[DFT (r2SCAN)] magnesium monosulfide in No. 186: theoretical Eg = 4.14 eV
[PBE+D3(BJ)] Bi2TeSe in P3m1, -4.5% uniaxial strain along [1-100]: avg. transverse strain εT = 1.682 %
[DFT-PBE] BaCs2Si4 in No. 46: lowest optical phonon frequency at Γ (imaginary shown as negative) = -31.50 cm^-1
[DFT-PBE] Mg6S3Te2Se in No. 157: elastic tensor component C33 = 68.01 GPa, elastic tensor component C44 = 14.16 GPa, Poisson's ratio (Hill) = 0.340, aggregate compressional wave velocity VP = 4.698 km/s, polycrystalline transverse sound velocity = 2.315 km/s, Debye characteristic temperature from elastic data = 257.5 K
[DFT (r2SCAN)] orthorhombic zinc germanium dinitride in No. 33, +1.5% isotropic strain within the (001) plane: theoretical Eg = 2.09 eV; vs expt.: unstrained ZnGeN2 (Pna21): band gap 3.2 eV (powder, diffuse reflectance at room temperature)
[DFT-PBE] Zn4HgS5 in No. 119: enthalpy of formation = -0.66 eV per atom
[SevenNet-0 (machine-learned potential)] PbCa2BaO in No. 123, +1% isotropic strain within the (100) plane: V/N = 27.9 Å³/atom
[DFT (r2SCAN)] barium lead oxide in No. 74, uniaxial strain ε = -0.5% along [100]: distance from oxygen to the furthest atom in its first coordination sphere = 2.178 Å, avg. transverse strain εT = 0.126 %
[PET-OMAD-S+D3(BJ) (machine-learned potential)] In5Sb4Bi in No. 160: V/N = 34.0 Å³/atom
[DFT (r2SCAN)] FeCrAs2 in No. 164 (remark: doubtful: it includes the strain energy of another functional's geometry): enthalpy of formation = -0.15 eV per atom
[MACE-MPA-0 (machine-learned potential)] Al5Ta3 in No. 47, -1.2% isotropic strain within the (010) plane: V/N = 16.1 Å³/atom
[DFT-PBEsol] PbCaNb2O6 in P4/mmm: enthalpy of formation = -2.44 eV per atom